* Bi3Se4 in R-3m: RPBE (remark: on (0001)) double layer's capacitance in RPBE 12.4 μF/cm², potential of zero charge in RPBE -0.35 V
* BaPd5Sn3 in #63, (010) facet: PET-MAD, on structures that it relaxed and DFT didn't (remark: on (010), next to Ba and Sn) energy of H2O's fragments side by side by a learned potential, which relaxed the structures -0.49 eV
* Zr3Ga2 in P4/mbm, (211) surface: r2SCAN work function 3.91 eV
* BaMg9Ag2 in #141, (111) facet: r2SCAN surface energy 0.87 J/m²
* Y4AlN3 in #194: r2SCAN energy of formation -1.51 eV per atom
* Ru5Ir4 in #139, (301) facet: r2SCAN work function 5.22 eV
* Rb3SmF6 in #14: r2SCAN volume 21.4 Å³ per atom
* Zn2Ge3O8 in #212: HSE06 (on a learned potential's structures, which DFT didn't relax again where its forces were small, with any size correction from that potential's own relaxations, and in HSE06's lattice) migration barrier for interstitial H in all three directions, by HSE06 1.493 eV
* YScAl in #63, (001) facet: r2SCAN work function 3.44 eV
* Co3CdN in #221, neutral nitrogen-site vacancy (V(N)), N-rich: r2SCAN defect formation energy 1.63 eV
* Y7Cu3Te12 in #1: r2SCAN shear modulus 22 GPa, Young's modulus 55 GPa
* Ba4IrO6 in R-3c: r2SCAN calculated band gap 0.36 eV
* Sc16Ge7BSe32 in P-43m: HSEsol energy of formation -1.35 eV per atom
* Ag2ZnSiS4 in #7: HSE06 calculated least direct gap 3.07 eV, calculated band gap with spin-orbit coupling 2.96 eV [experiment: optical gap 3.28 eV, band gap 3.28 eV (monoclinic, direct)]
* LaAlH6 in #166, (10-10) facet: r2SCAN surface energy 0.62 J/m²
* cubic HfV2O7 in #205, (100) facet: r2SCAN+U adsorption energy of H on an anion -0.35 eV
* Sr2FeN2 in #2, (001) facet: r2SCAN (remark: may be polar) surface energy 0.88 J/m²
* Tl2Nb3S6 in #155: r2SCAN density 6.05 g/cm³, energy above competing phases -4 meV/atom, cohesive energy 4.90 eV/atom, states at Fermi level 0.27 per eV per atom
* Fe5Ga2Si in #12, elements: metals: r2SCAN energy of the cheapest swap of two unlike atoms -0.23 eV
* CuSe in #63: PBEsol bulk modulus 76 GPa
* NiIn31Te16S32 in #8: r2SCAN+rVV10 shear modulus 13 GPa, Young's modulus 33 GPa
* ZnHfF6 in #225, temperature: 300: r2SCAN lattice thermal conductivity along c at 300 K by the Boltzmann equation in r2SCAN 3.75 W/(m K)
* BeZnSi2P4 in #82, nickel on the beryllium site (Ni(Be)): the study of a defect in HSE06 (with r2SCAN's lattice and size correction) defect's donor level by HSE06, below the conduction-band bottom 1.92 eV, defect's acceptor level by HSE06, above the valence-band top 1.08 eV, defect's deepest level by HSE06, from the nearer band edge 0.88 eV
* TiMoN2 in Pnma: r2SCAN, with faces that a learned potential relaxed and DFT didn't formation energy of a 5 nm particle, from slabs that a learned potential relaxed and DFT didn't -0.918 eV per atom
* La5C2Br9 in P-1: r2SCAN volume 28.7 Å³ per atom [experiment: La5C2Br9 (Pnma): volume 28.99 Å³/atom (293 K, diffraction)]
* K2CaPbO4 in P2/m: r2SCAN+rVV10 density 5.21 g/cm³, energy above competing phases -8 meV/atom, cohesive energy 4.24 eV/atom
* ZrTa2C2 in Immm, (011) surface: r2SCAN+rVV10 surface energy 3.02 J/m²
* BN in Fmm2: r2SCAN+rVV10 density 2.31 g/cm³, energy above competing phases -1227 meV/atom, cohesive energy 6.96 eV/atom [experiment: BN (phase not stated): density 2.3 g/cm³ (ceramic, 298 K), cohesive energy 309 kcal/mol]
* CaZn4O5 in #36: r2SCAN+rVV10 density 5.02 g/cm³, energy above competing phases 61 meV/atom, cohesive energy 4.23 eV/atom
* Ni21Pb2P6 in #225, (111) facet, no spin: r2SCAN work function 4.56 eV
* RbLiSe in #129: HSE06 calculated least direct gap 3.35 eV, calculated band gap with spin-orbit coupling 3.15 eV
* ScTi15S32 in #166: r2SCANh volume 19.8 Å³ per atom